GGA-PBEsol predicts that the Ti6O (010) surface [Cmmm, orthorhombic] (8.1 Å thick) has a density of states N(E) averaged over approximately EF ± 0.2 eV of 1.443 states/eV per atom. GGA-PBEsol gives Zn3BiI3 [Pm, monoclinic] (remark: doubtful: the gap is so narrow that the bands may be inverted) a harmonic mean of the directional hole effective masses of 0.080 m₀. DFT-LDA predicts that Ti6VCrMn8 [I4/mmm, tetragonal] (remark: doubtful: the average over energy may be far from the value at the Fermi level itself, and can even change the other way) has a density of states N(E) averaged over approximately EF ± 0.4 eV of 0.913 states/eV per atom. r²SCAN gives Cd substituting for Mg (next to 3 Ir and 5 Rh) in Mg4IrRh3 [R-3m] (1 in 16) a density of states N(E) averaged over approximately EF ± 0.4 eV of 0.685 states/eV per atom. r2SCAN+SOC gives a neutral P-on-Ru antisite in TaRuP [Pnma] (24-atom cell) a density of states N(E) averaged over approximately EF ± 0.4 eV of 0.421 states/eV per atom. r2SCAN+D3(BJ) predicts that the point defect Au_Nb in 2H-niobium(IV) sulfide (substitution level 1/8) has a unit cell dimension a of 3.350 angstrom, a c-axis lattice parameter of 12.06 angstrom, a mean dopant-site bond length (CN = 6) of 2.561 angstrom and a ΔV/V (per-atom volumes) of 1.824 %. PET-MAD-S 1.6 (machine-learned potential) predicts that Hg2ZnSTe2 [P3m1, trigonal] has a lowest zone-center optical phonon frequency (negative if imaginary) of 17.91 cm⁻¹. HSE gives the point defect Ta_Ti in CrTi2Ge2 [P4/mbm, tetragonal] (substitution level 1/12) a density of states N(E) averaged over approximately EF ± 0.4 eV of 0.322 states/eV per atom. MS-PBEl gives WAlN2 [P3m1, trigonal] a density of states N(E) averaged over approximately EF ± 0.2 eV of 0.241 states/eV per atom. GGA-PBEsol predicts that the neutral point defect V_Al in Zr4AlGe7 [C2, monoclinic] (48 atoms per supercell) (remark: doubtful: it relaxed to a cell whose proportions differ from the given one's by over 8%) has a density of states N(E) averaged over approximately EF ± 0.4 eV of 0.300 states/eV per atom. r2SCAN+SOC predicts that the point defect Cd_In (8-fold site) in La3YIn4 [P4/mmm, tetragonal] (substitution level 1/16) has a density of states N(E) averaged over approximately EF ± 0.4 eV of 0.633 states/eV per atom. r²SCAN predicts that the Nb4CrN5 (001) surface [I4/m, tetragonal] (6.5 Å thick) has a surface energy σ of 1.55 J/m2. r2SCAN+D3(BJ)-ATM gives the point defect Sn_As in Ga3PAsSb [P-4m2, tetragonal] (substitution level 1/4) (remark: doubtful) a ΔE_sub of 1.52 eV. r²SCAN predicts that Sc6Al2CN [Fm-3m, cubic] has a density of states N(E) averaged over approximately EF ± 0.4 eV of 0.346 states/eV per atom. GGA-PBEsol predicts that the (001) surface of Tl2CdGeSe4 [I-42m] (13.4 Å film) has a workfunction of 5.24 eV. r²SCAN gives K3Mg2ZnAs3O12 [C2, monoclinic] a ΔE_mix vs. I-4 KMgAsO4 and I-4 KZnAsO4 of -0.005 meV atom⁻¹. HSE predicts that the point defect As_S (site 1 of 2) in Pb2SSe [Pmmm, orthorhombic] (substitution level 1/6) has a calculated largest gap near EF of 0.431 eV and a calculated energy separation between the highest filled and lowest empty states of 0.000 eV. Experimentally, undoped PbS0.5Se0.5 (alloy, Fm-3m) has a band gap of 0.33 eV (300 K). DFT-LDA predicts that the KPdH (100) surface [Cmcm, orthorhombic] (10.9 Å thick) (remark: doubtful: it includes the strain energy of another functional's geometry) has a surface energy σ of 0.34 J/m2. TM gives the WPd3 (100) surface [I4/mmm, tetragonal] (3.8 Å thick) (remark: doubtful: it includes the strain energy of another functional's geometry) a surface energy σ of 2.48 J/m2. r2SCAN+SOC gives the neutral point defect Hf_Sc in ScHfPt6 [P4/mmm, tetragonal] (32-atom host supercell, chemical potentials taken from the elemental phases) (remark: doubtful: it includes the strain energy of another functional's geometry) a defect formation energy of -0.14 eV. GGA-PBEsol gives Hf3RuPd2 [P4/mmm, tetragonal] (remark: without LO-TO splitting) a top zone-centre optical mode of 182 cm⁻¹. r2SCAN+rVV10 predicts that the MgTiAuAg (110) surface [F-43m, cubic] (4.6 Å thick) has a calculated E_gap of 0.00 eV. GGA-PBEsol gives Cu substituting for Mn (next to 2 Fe, 8 Mn and 2 Pt) in Mn6FePt [P4/mmm] (1 in 24) (remark: doubtful: the cells may be in different spin or electronic states, so their differences needn't come from the stated change) a unit cell dimension a of 3.581 angstrom, a c-axis lattice parameter of 7.090 angstrom, a mean dopant-site bond length (CN = 12) of 2.548 angstrom and a ΔV/V (per-atom volumes) of 0.463 %. rVV10 gives Rh substituting for Te in InSiTe3 [P-31m] (1 in 18) a ΔE_sub of 1.57 eV. PET-OMAD-S (machine-learned potential) gives the PtTe (101) surface [P42/mmc, tetragonal] (6.8 Å thick) a surface energy σ of 0.51 J/m2. OFR2 predicts that Y2C3N6 [C2/m, monoclinic] has an average electron effective mass of 0.79 m₀. GGA-PBEsol predicts that the point defect Al_Ge in SrLaAuGe [F-43m, cubic] (substitution level 1/8) has a ΔE_sub of 1.12 eV. HSE predicts that the GaAlNSb (010) surface [Cc, monoclinic] (11.2 Å thick) has an E_vac − E_VBM of 4.84 eV. r²SCAN predicts that the point defect Au_Pt in Cs3PtH5 [P4/mbm, tetragonal] (substitution level 1/4) has a M_tot per cell of 0.999 Bohr magnetons and a largest single-site spin moment (m_max) of 0.061 Bohr magnetons. r²SCAN predicts that Ti4Nb3Pt2 [P-3m1, trigonal] has a density of states N(E) averaged over approximately EF ± 0.4 eV of 0.676 states/eV per atom. HSE predicts that the point defect Au_Mg in MgHgZn4Te6 [P3m1, trigonal] (substitution level 1/4) has a calculated energy separation between the highest filled and lowest empty states of 0.000 eV. DFT-LDA gives the (001) surface of YNi4Sn6 [I-42m] (4.6 Å film) a workfunction of 4.35 eV.